compound  space group  system  theory  remark  ω_max(Γ) [cm-1]  measured
ReV2NbZr2  C2/m  -  GGA-PBE  without LO-TO splitting  317  -
ordered AlP0.25As0.75  P-43m  +2% uniaxial strain along [001]  GGA-PBEsol  without LO-TO splitting  392  -
ordered AlSe0.5S0.5  R3m  -  SevenNet-0+D3(BJ) (machine-learned potential)  without LO-TO splitting  486  -
wurtzite magnesium telluride  P63mc  +1.5% biaxial strain in the (0001) plane  MACE-MPA-0+D3(BJ) (machine-learned potential)  without LO-TO splitting  244  -
ordered HgSe0.75Te0.25  Pmm2  -  GGA-PBEsol  without LO-TO splitting  168  -
wurtzite magnesium sulfide  -  -  PET-OMAD-S (machine-learned potential)  without LO-TO splitting  335  MgS (Fm-3m): highest zone-centre phonon 240 cm⁻¹ (infrared spectroscopy)
platinum silicide (PtSi)  P213  -  GGA-PBEsol  without LO-TO splitting  308  -
GeSi11  C2  -  PET-OMAD-S (machine-learned potential)  without LO-TO splitting  501  -
wurtzite MgO  P63mc  -0.8% uniaxial strain along [1-100]  MACE-MPA-0+D3(BJ) (machine-learned potential)  without LO-TO splitting  532  unstrained MgO (rocksalt, Fm-3m): highest zone-centre phonon 396 cm⁻¹ (single crystal, 300 K, infrared spectroscopic ellipsometry)
ordered NbSe0.5S0.5  P-6m2  -  PET-MAD-S 1.6 (machine-learned potential)  without LO-TO splitting  316  -
In2BAlAs4  P3m1  -  PET-OMat-S (machine-learned potential)  without LO-TO splitting  569  -
rutile germanium dioxide  P42/mnm  started as Pnnm  GGA-PBE  without LO-TO splitting  786  highest zone-centre phonon 870 cm⁻¹ (rutile, single crystal, nonpolarized backscattering Raman)